Simulation summary

According to r²SCANh, K2LiLuP2 [P-4m2] has an E_form of -0.97 eV atom⁻¹. At the r²SCAN+U level, MnP2O7 [C2] shows an E_form of -2.21 eV atom⁻¹. According to DFT (r2SCAN), NaCo2S2 [P-3m1] has an E_form of -0.62 eV atom⁻¹. According to DFT (r2SCAN), La2Si2Te [P-6m2] has an E_form of -1.21 eV atom⁻¹. At the DFT (r2SCAN) level, Rb2AgCuF6 [Fm-3m] shows a J_s of 0.00 T and an energetic preference for ferromagnetism over the lowest-lying alternative ordering of -51.9 meV per magnetic atom. According to DFT (r2SCAN), Na3Co2SiO6 [C2/m] has a ρ of 4.39 g/cm^3, a decomposition energy (negative if stable) of 131 meV atom⁻¹ and a cohesive energy E_c of 4.74 eV atom⁻¹. At the DFT (r2SCAN) level, U2ScRh5B2 [P4/mbm] shows a volume of 15.3 Å³ per atom. Experimentally, FeBr2 (P-3m1) has a density of 4.636 g/cm³ (298 K) and a cohesive energy of 3.09 eV per atom (heats of formation). According to r²SCAN+rVV10, ferrous bromide [R-3m] has a ρ of 4.77 g/cm^3 and a cohesive energy E_c of 3.33 eV atom⁻¹. At the hybrid DFT (HSE06) level, Cs3SbO4 [I-42m] shows a calculated direct gap E_g^dir of 4.47 eV. Measurements on CrO3 (Ama2) find a formation enthalpy of -589.5 kJ/mol (orthorhombic, 298 K). At the r²SCAN+U+rVV10 level, CrO3 [Ama2] shows an E_form of -1.45 eV atom⁻¹. According to DFT (r2SCAN), Fe3Mo5N8 [R3m] has a magnetic moment per atom of 0.00 μB/atom. At the r²SCAN+rVV10 level, In3SbSeS2 [P3m1] shows a ρ of 5.05 g/cm^3, a decomposition energy (negative if stable) of 31 meV atom⁻¹ and a cohesive energy E_c of 3.36 eV atom⁻¹. According to r²SCAN+rVV10, PtRhTe3 [R-3m] has a volume of 23.6 Å³ per atom. At the DFT (r2SCAN) level, BaAuF7 [P-1] shows a ρ of 5.89 g/cm^3, a decomposition energy (negative if stable) of -49 meV atom⁻¹ and a cohesive energy E_c of 3.46 eV atom⁻¹. According to DFT (r2SCAN), Sr3BiCrO3 [P63/m] has an E_form of -2.31 eV atom⁻¹. At the r²SCAN+rVV10 level, TaNSe [Pmmn] shows a ρ of 8.15 g/cm^3 and a cohesive energy E_c of 6.37 eV atom⁻¹. According to DFT (r2SCAN), Pt2CdZn3 [Cmmm] has a volume of 18.3 Å³ per atom. At the DFT (r2SCAN) level, W3MoS4I4 [R3m] shows an E_form of -0.57 eV atom⁻¹. At the r²SCAN+rVV10 level, europium oxyhydroxide [R3m] (remark: the magnetic order is undecided) shows a magnetic moment per atom of 1.50 μB/atom. Measurements on Li2GeF6 (P321) find a volume of 10.48 Å³/atom (diffraction). According to DFT (r2SCAN), trirutile lithium hexafluorogermanate has a volume of 10.1 Å³ per atom. At the DFT (r2SCAN) level, Bi2Mn2Se5 [P-3m1] shows a largest local moment of 4.18 Bohr magnetons, a J_s of 0.00 T and an energetic preference for ferromagnetism over the lowest-lying alternative ordering of -237 meV per magnetic atom. According to r²SCAN+U+rVV10, CrV2F6 [P21/c] has a magnetic moment per atom of 0.00 μB/atom. At the hybrid DFT (HSE06) level, BaMg2F6 [P4/mmm] shows a calculated band gap of 9.39 eV. At the r²SCAN+rVV10 level, GaSBr [P3m1] shows a ρ of 4.05 g/cm^3, a decomposition energy (negative if stable) of 18 meV atom⁻¹ and a cohesive energy E_c of 3.39 eV atom⁻¹. According to DFT (r2SCAN), YRhIr [Cmcm] (spin polarization neglected) has an E_form of -0.81 eV atom⁻¹. According to DFT (r2SCAN), Y2Mg4Ga2Si [Pmc21] has a magnetic moment per atom of 0.00 μB/atom. According to r²SCAN+rVV10, europium(II) carbonate [P21/m] has a ρ of 5.49 g/cm^3, a decomposition energy (negative if stable) of 19 meV atom⁻¹ and a cohesive energy E_c of 6.15 eV atom⁻¹. At the DFT (r2SCAN) level, TaRe [Fd-3m] shows a ρ of 18.96 g/cm^3, a decomposition energy (negative if stable) of 281 meV atom⁻¹, a cohesive energy E_c of 7.98 eV atom⁻¹ and a D(E_F) of 0.65 per eV per atom. Experiment gives TiO2 (phase not stated) a formation enthalpy of -944.7 kJ/mol, or -3.264 eV/atom (298 K). At the DFT (PBE) level, titania [I4132] shows an E_form of -2.87 eV atom⁻¹. At the DFT (r2SCAN) level, Pd2PbBi [Cm] shows an E_form of -0.28 eV atom⁻¹. At the DFT (PBE) level, GdCuOSe [P4/nmm] shows a largest local moment of 6.77 Bohr magnetons, a J_s of 0.00 T and an energetic preference for ferromagnetism over the lowest-lying alternative ordering of -7 meV per magnetic atom. According to DFT (r2SCAN), BaIr2Zn3 [P6/mmm] has a ρ of 10.46 g/cm^3, a cohesive energy E_c of 3.67 eV atom⁻¹ and a D(E_F) of 0.33 per eV per atom.